First-principles data

| formula | space group | system | functional | remark | result | measured |
|---|---|---|---|---|---|---|
| BaO5PdY2 | P4/mbm | Y-site Ca (Ca_Y) | r²SCAN+rVV10, against HSE06's band edges | - | EA − EV of the dopant 0.62 eV; ionization energy of the deepest defect level, measured from the nearer band edge 0.62 eV | - |
| Ge2Zn | Cmcm | - | r2SCAN | - | total magnetic moment per atom 0.00 μB per atom | - |
| lithium dimolybdate (Li2Mo2O7) | Cmc21 | - | r²SCAN+rVV10 | - | enthalpy of formation -2.07 eV per atom | - |
| dimorphite (tetraarsenic trisulfide) | - | S-site P (P_S) | r²SCAN+rVV10, against HSE06's band edges | - | donor ionization energy 2.30 eV; EA − EV of the dopant 1.25 eV; ionization energy of the deepest defect level, measured from the nearer band edge 1.25 eV | - |
| B4CoW4 | C2/m | (20-1) face, without spin polarization | r2SCAN | - | vacuum work function 4.33 eV | - |
| h-zirconium ruthenium phosphide | - | - | r2SCAN | - | calculated energy band gap 0.00 eV | band gap = 0 eV (a metal, no gap) |
| N3ScTi5 | Imma | (001) face | r2SCAN | - | surface energy per unit area 1.82 J m-2 | - |
| Bi5Ti2Ta15Nb2O54 | P1 | - | r²SCANh | - | enthalpy of formation -2.81 eV per atom | - |
| LaP3Zn3 | P63/mmc | (10-11) face | r²SCAN+rVV10 | may be polar | surface energy per unit area 0.98 J m-2 | - |
| samarium dioxymonocarbonate (Sm2O2(CO3)) | C2/c | (110) face | r2SCAN | may be polar | surface energy per unit area 1.13 J m-2 | - |
| KO5V2 | P21/m | - | PBEsol | - | bulk modulus 18 GPa | - |
| Ag16B8Ga7O32Tl | P1 | - | r²SCANh | - | total magnetic moment per atom 0.00 μB per atom | - |
| GeHfNa2O5 | P21/c | - | r²SCAN+rVV10 | - | modulus of elasticity in shear 56 GPa; modulus of elasticity 143 GPa | - |
| OZr3 | P6322 | - | r2SCAN | - | modulus of elasticity in shear 62 GPa; modulus of elasticity 162 GPa | - |
| stannite Cu2ZnSiS4 | I-42m | - | HSE06 with spin-orbit coupling | - | calculated energy band gap 2.53 eV | Cu2ZnSiS4 (orthorhombic, wurtzite-derived, Pmn21): band gap = 3.25 eV |
| Mo2P | P21/m | - | r2SCAN | - | total magnetic moment per atom 0.00 μB per atom | - |
| tetragonal barium carbodiimide | - | - | r²SCAN+rVV10 | - | bulk modulus 67 GPa | bulk modulus = 69 GPa (tetragonal, powder, 300 K, high-pressure synchrotron X-ray diffraction in diamond anvil cell) |
| NaAg3Ge2O6 | P6322 | gap: HSE06, wavelength: 589, thickness: 500 | r²SCAN with independent particles and HSE06's gap, where absorption reaches 1 per μm | by direct transitions alone, 1.58 eV above the indirect gap | optical absorption edge taken at α = 1 μm⁻¹ 3.39 eV | - |
| Ba8Ca7GdMo8NO47Sr8 | P1 | - | r2SCAN | - | modulus of elasticity in shear 57 GPa; modulus of elasticity 148 GPa | - |
| Ag5F8Pb | I-4 | - | r2SCAN | - | enthalpy of formation -1.49 eV per atom | - |
| HgIn2P4Tl | I-42m | (103) face | r²SCAN+rVV10 | - | surface energy per unit area 0.55 J m-2 | - |
| Ti5SiSb3 | P63/mcm | - | r2SCAN | - | enthalpy of formation -0.65 eV per atom | - |
| MgSc2Te4 | R-3m | - | r²SCAN+rVV10 | - | mass density 5.12 g/cc; energy above the convex hull of competing phases 55 meV per atom; crystal binding energy relative to isolated atoms 4.16 eV per atom | - |
| O8Sn3Zr | P-421m | - | r2SCAN | - | degree of elongation of the equilibrium particle shape 1.32; Wulff shape flatness 1; Wulff area fraction of the main facet family 44 %; weighted surface energy of the Wulff shape 1.41 J m-2; formation energy at a particle size of 5 nm -2.162 eV per atom; equilibrium morphology sphericity 0.92 | - |
| H4MgP2 | I-42d | - | HSE06 | - | enthalpy of formation -0.23 eV per atom | - |
| Ni2Mn2Th5N9 | Immm | - | r²SCAN+rVV10 | - | mass density 10.53 g/cc; energy above the convex hull of competing phases 28 meV per atom; crystal binding energy relative to isolated atoms 6.52 eV per atom; density of states at the Fermi level 0.15 per eV per atom | - |
| ordered MgSe0.5S0.5 | P-6m2 | - | r2SCAN | - | calculated energy band gap 3.30 eV | - |
| Pr4YPt2Bi | I4/mcm | - | r2SCAN | - | mean atomic volume 28.8 Å3/atom | - |
| Al2NNd3O7Sr | Amm2 | - | GW (G0W0 from r²SCAN) | 4f levels left out | calculated energy band gap 3.35 eV | - |
| Mo2N11NaSc2Ti6 | R-3m | - | r2SCAN | - | mass density 5.54 g/cc; energy above the convex hull of competing phases 70 meV per atom; crystal binding energy relative to isolated atoms 6.16 eV per atom; density of states at the Fermi level 0.31 per eV per atom | - |
| P2Si3Tl | C2/m | - | r²SCAN+rVV10 | - | total magnetic moment per atom 0.00 μB per atom | - |
| cupric telluride (CuTe) | P63mc | - | r²SCAN+rVV10 | - | bulk modulus 63 GPa | - |